formula	symmetry	system	method	remark	result	experiment
ordered In0.25Ga0.75Te0.25Se0.75	#8	-	PBEsol+D3(BJ)	doubtful: it includes the strain energy of another functional's geometry	energy of formation -0.38 eV per atom	-
Sc-Hf-Al compound Sc3HfAl8	#8	neutral Hf_Sc center (next to 12 Al and 4 Sc), 36-atom supercell, referenced to the pure elements	vdW-DF-cx	doubtful: it includes the strain energy of another functional's geometry	defect formation energy 0.23 eV	-
W7Ni6	R-3m	-	r2SCAN+rVV10	-	volume 13.1 Å³ per atom	-
iron aluminum silicide (Fe5Al4Si)	#123	(110) facet, 4.0 Å thick	r2SCAN	-	density of states within about 0.2 eV of the Fermi level 0.520 states/eV per atom; spin polarisation near the Fermi level -39.71 %; largest spin moment on one atom 2.766 μB	-
delta′-NbN	P63/mmc	F substituting for N, 5.56% F	r2SCAN	-	density of states within about 0.4 eV of the Fermi level 0.217 states/eV per atom	-
Au-In compound Au2In3	-	(0001)-oriented film, roughly 13 angstroms thick	PBEsol	-	density of states within about 0.2 eV of the Fermi level 0.386 states/eV per atom	-
InGeS3	#162	-	LDA	-	hole mass (harmonic mean over directions) 1.275 m_e	-
magnesium telluride	#216	Ge_Mg center, sublattice concentration 1/27	DD-r2SCANH	-	calculated widest gap near the Fermi level 2.769 eV; calculated gap between filled and empty levels 2.769 eV	undoped MgTe (F-43m): band gap 3.6 eV
RbMgH2F	P4/mmm	neutral Mg vacancy, 40-atom cell, from the pure elements	MACE-MPA-0 (machine-learned potential)	-	defect formation energy 0.36 eV	-
BiAl3O6	C2	-	PBEsol	-	bulk modulus 71 GPa	-
titanium tantalum aluminum nitride (TiTaAlN)	#187	(11-20) facet, 7.5 Å thick	GAM	-	calculated band gap 0.00 eV	-
Ti2CO	-	(110) film, about 8 Å thick	rev-vdW-DF2	-	work function 3.32 eV	-
Au-Ag compound Au5Ag	#123	neutral V_Au center (site 2 of 3), 24-atom host supercell	HSE06	-	density of states within about 0.4 eV of the Fermi level 0.253 states/eV per atom	-
CsClF2	C2/m	(100) surface, 12.5 Å film	PBEsol+D3	-	electron affinity 3.17 eV	-
Sc3AsTe3	#11	neutral V_As center, 28-atom host supercell	r2SCAN	-	density of states within about 0.4 eV of the Fermi level 0.266 states/eV per atom	-
Ni5AlSe2	I4/mmm	sheet, 1 layer	r2SCAN+rVV10	-	work function 4.94 eV	-
Ca-Pd-Al compound Ca2PdAl3	#194	(10-10) facet, 9.7 Å thick	vdW-DF3-opt2	-	work function 3.23 eV	-
hafnium nickel phosphide (HfNiP)	#187	-	r2SCAN	-	lattice constant a 3.721 Å; lattice constant c 3.587 Å	-
Sc-Ni-Pt-Cu compound Sc3NiPtCu3	#190	-	LDA	doubtful: it includes the strain energy of another functional's geometry	energy of formation -0.39 eV per atom	-
ordered ReSe0.5Te1.5	#2	neutral Te_i center, 36-atom supercell, referenced to the pure elements	SevenNet-l3i5 (machine-learned potential)	doubtful: it includes the strain energy of another functional's geometry	defect formation energy 2.23 eV	-
La2GaTe	Cmcm	Cd substituting for Ga, 1 in 8	PBEsol	-	density of states within about 0.4 eV of the Fermi level 0.848 states/eV per atom	-
barium silver copper oxide (Ba2AgCuO4)	#123	-	PBEsol+DMFT	-	calculated band gap 0.00 eV	-
ordered HfSb0.25As0.5P0.25	#187	(11-20) facet, 3.8 Å thick	r2SCAN+rVV10	-	density of states within about 0.2 eV of the Fermi level 0.478 states/eV per atom	-
CuCaSrGe2Si	#69	neutral Ca_Sr center, 24-atom supercell, referenced to the pure elements	r2SCAN	-	defect formation energy 0.10 eV	-
CaLa2CoO6	R-3	Sr substituting for La, 1 in 8	r2SCAN+rVV10	-	substitution energy 2.42 eV	-
Ba-Ag-In compound Ba4AgIn	#123	-	rev-vdW-DF2	doubtful: it includes the strain energy of another functional's geometry	energy of formation -0.26 eV per atom	-
magnesium yttrium tin nitride (Mg2YSnN)	#123	neutral C_i center, 30-atom host supercell	r2SCAN	-	density of states within about 0.4 eV of the Fermi level 0.097 states/eV per atom	-
copper cadmium gallium sulfide (CuCdGaS3)	#8	-	PET-OMat-S (machine-learned potential)	-	bulk modulus 63 GPa	-
hafnium tantalum telluride (HfTa2Te6)	#12	-	HSE06+D3(BJ)	-	calculated band gap 0.00 eV	-
Fe-Co compound Fe2Co3	#166	(0001) facet, 4.0 Å thick	r2SCAN	-	work function 4.07 eV	-
W2MoSiC4	P3m1	-	r2SCAN+SOC	-	density of states within about 0.4 eV of the Fermi level 0.479 states/eV per atom	-
lithium calcium gallium fluoride (LiCaGaF6)	#149	-	r2SCAN-L	-	mean electron mass 0.63 electron masses	-